PdIn6Sn2 (C2), (001) surface; r²SCAN+rVV10; work function 4.15 eV
intermetallic Hf5Sn3 (P6_3/mcm, #193); r²SCAN; volume 21.8 Å³ per atom [experimental value: volume = 21.79 Å³/atom (diffraction)]
zinc-blende BeSe (F-43m); Slack's formula on r²SCAN's elastic constants; lattice thermal conductivity at 300 K by Slack's formula 43.9 W/(m K)
LiNbO3-type ZnSnO3 (R3c); ensemble Monte Carlo (on r²SCAN's valleys corrected by HSE06); fall of the electrons' velocity between the field of its maximum and twice that field 30 %; maximum drift velocity of electrons 2.66 10⁷ cm/s; field at which electrons reach 90% of their maximum velocity 260 kV/cm; electron mobility along the field by Monte Carlo 230 cm²/(V s); field at the electrons' peak velocity 340 kV/cm; mean energy of electrons at 300 kV/cm 0.547 eV
Mg4HgSe5 (R3m); r²SCAN; formation energy -1.22 eV per atom
Li2V4O11 (lithium vanadium oxide) (C2/m, #12); r²SCAN+D4; volume 11.1 Å³ per atom
2H delafossite CuYO2; r²SCAN; formation energy -2.59 eV per atom
TlNbO4 (thallium niobium oxide) (P2/c, #13), (010)-oriented surface; r²SCAN; ionization potential 7.17 eV
olivine-type GaYCaO4; r²SCAN; free path beyond which half of the heat is carried at 300 K by the Boltzmann equation in r2SCAN 73.2 nm; mean lattice thermal conductivity with one isotope of each element at 300 K by the Boltzmann equation in r2SCAN 9.88 W/(m K); share of the heat-carrying phonons' scattering that is by four-phonon collisions at 300 K by the Boltzmann equation in r2SCAN 3.0 %
intermetallic SrLaPb6 (P4/mmm, #123); r²SCAN; formation energy -0.49 eV per atom
Zn2Mn6CN (P4/mmm, #123), wavelength: 633, thickness: 10; r²SCAN, for the best-conducting or the mean polarisation (remark: above a zero of ε1 at 0.91 eV that is too damped to count); energy of the lowest plasmon for the best-conducting or the mean polarisation 15.07 eV
Tb5ZnTe4 (terbium zinc telluride) (I4/m, #87); r²SCAN+rVV10, harmonic; root-mean-square displacement of Te along one axis at 298 K by r2SCAN with dispersion forces 0.0894 Å
TiO (Fm-3m); GGA-PBEsol; shear modulus 69 GPa; Young's modulus 190 GPa
La4SbTe7 (P-4m2, #115); r²SCAN+rVV10; formation energy -1.61 eV per atom
pseudocubic Si3P4 (P-43m, #215); r²SCANh; electronic permittivity 10.56; lowest optical vibration at Γ 165 cm⁻¹; highest vibration at Γ, with the longitudinal shift 542 cm⁻¹
Hf2ZrSb (hafnium zirconium antimonide) (P4_2/mmc, #131); r²SCAN; formation energy -0.35 eV per atom
MgHgCd2Te4 (I-42m); r²SCAN+rVV10; lattice thermal conductivity in its best direction at 300 K by the Boltzmann equation in r2SCAN 1.32 W/(m K)
NiAs2O6 (P-31m, #162); Boltzmann equation in the hybrid HSE06; share of the lattice thermal conductivity that is tunnelling between modes at 300 K by the Boltzmann equation in HSE06 1.00 %; mean width of the phonons, as a share of their frequency, in HSE06 at 300 K 0.9 %
Ca2RuH6 (Fm-3m), temperature: 300, mass of: Ru, mass: 190.2; Boltzmann equation in r²SCAN, with Ru's mass set to 190.2; share of the lattice thermal conductivity that is tunnelling between modes at 300 K by the Boltzmann equation in r2SCAN, with one element's mass changed 1.66 %; share of the heat-carrying phonons' scattering that is by four-phonon collisions at 300 K by the Boltzmann equation in r2SCAN, with one element's mass changed 10.7 %; free path beyond which half of the heat is carried at 300 K by the Boltzmann equation in r2SCAN, with one element's mass changed 31.1 nm; lattice thermal conductivity along a at 300 K by the Boltzmann equation in r2SCAN, with one element's mass changed 13.60 W/(m K); lattice thermal conductivity along b at 300 K by the Boltzmann equation in r2SCAN, with one element's mass changed 13.60 W/(m K); lattice thermal conductivity along c at 300 K by the Boltzmann equation in r2SCAN, with one element's mass changed 13.60 W/(m K)
SnZnCu2TeSe3 (Cm, #8); r²SCAN (remark: without scattering by electrons); lattice thermal conductivity along a at 300 K by the Boltzmann equation in r2SCAN 6.78 W/(m K); lattice thermal conductivity along b at 300 K by the Boltzmann equation in r2SCAN 6.43 W/(m K); lattice thermal conductivity along c at 300 K by the Boltzmann equation in r2SCAN 6.31 W/(m K); mean lattice thermal conductivity with one isotope of each element at 300 K by the Boltzmann equation in r2SCAN 6.47 W/(m K); lattice thermal conductivity in its best direction at 300 K by the Boltzmann equation in r2SCAN 6.78 W/(m K)
MgHg2Se3 (Cc); HSE; net magnetic moment 0.00 μB per atom
orthorhombic SiSe2; HSE; theoretical band gap 2.63 eV [experimental value: SiSe2 (phase not stated): band gap = 2.4 eV]
InAl7As8 (F-43m); r²SCAN+rVV10; volume 23.3 Å³ per atom
Sr2CuSe3O9 (P-1, #2); r²SCAN+U; bulk modulus 48 GPa